Calculated properties

Crystal  Space group  System  Theory  Remark  Result  lab value
α-lead(II) oxide  P4/nmm  under biaxial strain of -1.5% in the (001) plane  DFT-LDA  -  strain energy per atom 3.865 meV per atom; average in-plane normal stress (+ tensile, − compressive) -2.239 GPa  -
mercury sulfide  P6₃mc  under biaxial strain of +0.75% in the (0001) plane  WC  -  cell volume per atom 26 Å³/atom  unstrained HgS (F-43m): volume = 25.05 Å³/atom (diffraction)
PdPt₃Se₃Te  Pm  -  DFT (PBEsol)  -  avg. NN distance at the Se site (4 neighbors) 2.447 Å  -
tantalum disilicide  I4/mmm  -  DFT (r2SCAN)  -  cell volume per atom 15 Å³/atom  TaSi2 (P6422): volume = 14.47 Å³/atom (diffraction)
ZnPb₃O₄  P4mm  [100] axis strained uniaxially by -0.5%  r²SCAN+rVV10  -  orientationally averaged effective hole mass (harmonic average) 1.514 m0; strain energy per atom 0.028 meV per atom; σ (uniaxial, tension positive) -0.072 GPa  -
ordered Zr₀.₅Ti₀.₅Se₂  I4̄m2  -  GFN1-xTB (tight binding)  -  cell volume per atom 23 Å³/atom  Zr0.5Ti0.5Se2 (P2/m): volume = 23.13 Å³/atom (diffraction)
MnPTe3  R-3  -  r²SCAN+rVV10  -  electronic density of states near the Fermi level (within about 0.2 eV) 0.752 states/eV per atom; spin polarisation in the vicinity of the Fermi level -14.41 %; maximum spin magnetic moment on a single atom 3.441 μB  -
Cs₆Ni₂O₅  C2/m  -  PBE+U  -  heat of formation -1.2 eV/atom  -
In₂GaN₃  P3m1  -  SCAN  doubtful: it includes the strain energy of another functional's geometry  heat of formation -0.2 eV/atom  -
AuAg₃  Pmmn  -  DFT (PBE)  -  electronic density of states near the Fermi level (within about 0.2 eV) 0.241 states/eV per atom  -
cubic perovskite lead titanate  -  -  DFT (PBEsol)  doubtful  conduction-band effective mass 0.65 m0  -
InGaPAs  R3m  -  DFT (r2SCAN)  -  min. optical phonon freq. at Γ (imag. as negative) 63.26 1/cm  -